tetragonal SrTiO3 (I4/mcm), -3% biaxial strain in the (001) plane; DFT (PBEsol); average volume per atom: 11.4 Å^3/atom [measured: unstrained SrTiO3 (I4/mcm): volume 11.84 Å³/atom (diffraction)]
Ca2LaTaO6 (R-3, #148); r2SCAN meta-GGA; hole eff. mass (directional harmonic avg.): 2.971 mₑ; shear modulus (VRH average): 64.19 GPa; VRH-averaged elastic modulus E: 166.2 GPa; elastic modulus C11: 251.5 GPa; elastic modulus C12: 115.7 GPa
La2RuTiO6 (P4/mmm, #123); AM05; near-Fermi-level density of states (DOS, window half-width ≈ 0.2 eV): 0.284 states/eV per atom
InGa2Sb3As6 (P3m1, #156); HSE06 hybrid DFT; near-Fermi-level density of states (DOS, window half-width ≈ 0.4 eV): 0.253 states/eV per atom
Fe2Co2Pd4As3P (Fmm2, #42), +2.4% [010]/[001] shear strain; optB88-vdW; computed E_gap: 0.00 eV
HfMnRhGe (F-43m); DFT-LDA; shear modulus (VRH average): 88.96 GPa; VRH-averaged elastic modulus E: 235.8 GPa; elastic modulus C11: 365.0 GPa; elastic modulus C12: 155.6 GPa; elastic modulus C44: 79.78 GPa; Voigt-Reuss-Hill Poisson ratio ν_VRH: 0.326
Mn4FeRu3Ni4Ga4 (P-43m), +1.5% uniaxial strain along [111]; r2SCAN meta-GGA; lattice parameter along the a axis: 5.863 Å; density ρ: 9.004 g/cm³; mean nearest-neighbour (NN) spacing: 2.507 Å; min. Ni–1NN distance: 2.507 Å; longest Ni bond length in the first coordination shell: 2.933 Å; mean transverse normal strain: -0.333 %
PdNb2O6 (C2/m); PBE0 (remark: doubtful: a missing or small moment may come from starting with too little spin, or none); computed lowest direct bandgap: 2.864 eV
Ni3B (I-42m, #121); MACE-MPA-0 (machine-learned potential); average volume per atom: 9.3 Å^3/atom [measured: Ni3B (Pnma): volume 9.48 Å³/atom (293 K, diffraction)]
Sc5Co4In (P4/mmm, #123); DFT (PBEsol); shear modulus (VRH average): 46.82 GPa; VRH-averaged elastic modulus E: 122.8 GPa; elastic modulus C11: 182.8 GPa; elastic modulus C12: 50.76 GPa; elastic modulus C13: 93.69 GPa; elastic modulus C33: 135.4 GPa
CrMoP2 (P-6m2, #187), 19% unlike-species pairs, P-6m2 ordering; DFT (PBEsol); near-Fermi-level density of states (DOS, window half-width ≈ 0.4 eV): 0.534 states/eV per atom; energy relative to the P-6m2 ordering with 12% unlike pairs: -0.759 meV/atom
ZrSiO4 (Pmmm, #47); PBE0; computed E_gap: 3.95 eV [measured: ZrSiO4 (phase not stated): band gap 6.5 eV (approximate)]
NbMo3Se6Te2 (P3m1, #156), (0001)-plane biaxial strain: +0.8%; HSE06+D3(BJ) (remark: doubtful: the average over energy may be far from the value at the Fermi level itself, and can even change the other way); near-Fermi-level density of states (DOS, window half-width ≈ 0.4 eV): 0.192 states/eV per atom
Al6N2P3As (P3m1, #156), P = 8 GPa; B3LYP; computed lowest direct bandgap: 0.853 eV
Mg2SnSiN4 (I-4, #82), (001)-plane biaxial strain: -3%; DFT (PBEsol); min. optical phonon freq. at Γ (imag. as negative): 215.3 cm⁻¹; orientationally averaged electronic relative permittivity εr,∞: 5.247; long-wavelength index of refraction (isotropic average): 2.291; birefringence Δn (ne − no): 0.090
Hf2VRu (P4/mmm, #123); WC (remark: not the ground state; doubtful: it includes the strain energy of another functional's geometry); E_f: -0.28 eV atom⁻¹
Hf4GaGeB2 (P-6m2, #187), cell parameters taken from Hf4GaGeC2; PET-MAD-S 1.6 (machine-learned potential); shear modulus (VRH average): 75.20 GPa; VRH-averaged elastic modulus E: 192.4 GPa; elastic modulus C11: 214.6 GPa; elastic modulus C12: 86.71 GPa; elastic modulus C13: 120.3 GPa; elastic modulus C33: 235.6 GPa
Mg5VO6 (C2/m, #12); HSE06 hybrid DFT; maximum site-projected spin moment: 2.631 Bohr magnetons
NaSnH (P21/m, #11); r2SCAN meta-GGA; min. optical phonon freq. at Γ (imag. as negative): 86.06 cm⁻¹
CdZn6Se7 (R3m, #160), (0001)-plane biaxial strain: +0.75%; Stillinger-Weber (force field); average volume per atom: 23.6 Å^3/atom
MnV2B4 (Immm, #71); DFT-LDA; near-Fermi-level density of states (DOS, window half-width ≈ 0.2 eV): 0.423 states/eV per atom; spin polarization around the Fermi energy: 4.13 %; maximum site-projected spin moment: 1.311 Bohr magnetons; E_MAE (easy axis > 0): 0.009 meV/atom; magnetocrystalline anisotropy energy density (positive for an easy axis): 0.180 MJ/m³; M_orb for the most magnetic atomic species: -0.015 Bohr magnetons
Y2FeAu (P4/mmm, #123), ε_biax = +1.5% in the (001) plane, all other strains zero; PBEsol+DMFT; computed E_gap: 0.00 eV
Rb2NaBi (P63/mmc); HSE06 hybrid DFT; average volume per atom: 44.0 Å^3/atom
R-Nb2O5, (100)-plane biaxial strain: +1.5%; r²SCAN+rVV10; computed lowest direct bandgap: 3.426 eV [measured: unstrained Nb2O5 (orthorhombic, Pbam): band gap 3.5 eV]